{"compound": "GeS2", "space_group": "Fdd2, No. 43", "system": "+1.5% shear, axes [001] and [010]", "method": "PBEsol", "remark": "without LO-TO splitting", "ω_max(Γ) [cm⁻¹]": 428}
{"compound": "ZnPbP2", "space_group": "I-42d, No. 122", "system": "(001)-plane biaxial strain: +2%", "method": "HSE06", "computed direct gap Eg,dir [eV]": 0.412, "strain energy Es [meV/atom]": 5.663, "average in-plane stress (tensile positive) [GPa]": 2.037}
{"compound": "In2AlN3", "space_group": "P3m1, No. 156", "system": "-0.5% uniaxial strain parallel to [0001]", "method": "PBEsol", "computed bandgap [eV]": 0.3}
{"compound": "RbKNaTiOF5", "space_group": "Imm2, No. 44", "method": "WC", "remark": "doubtful", "effective mass of electrons [m0]": 8.77}
{"compound": "Ba3Lu2O7", "space_group": "I4/mmm", "system": "+1% biaxial strain in the (110) plane", "method": "r2SCAN+D3(BJ)-ATM", "density of states within about 0.4 eV of the Fermi energy [states/eV per atom]": 0.894, "strain energy Es [meV/atom]": 2.130, "average in-plane stress (tensile positive) [GPa]": 1.846}
{"compound": "ZrTaC", "space_group": "P21/m, No. 11", "method": "SevenNet-0 (machine-learned potential)", "remark": "without LO-TO splitting", "ω_max(Γ) [cm⁻¹]": 668}
{"compound": "InSn2Sb", "space_group": "R3m, No. 160", "method": "BEEF-vdW", "density of states within about 0.2 eV of the Fermi energy [states/eV per atom]": 0.559, "mean carrier speed at the Fermi energy [10⁵ m/s]": 8.567}
{"compound": "stishovite (SiO2)", "space_group": "P42/mnm, No. 136", "system": "-3% uniaxial strain parallel to [100]", "method": "mBEEF", "V/N [Å³/atom]": 8, "experimental value": "unstrained SiO2 (P42/mnm): volume 7.75 Å³/atom (diffraction)"}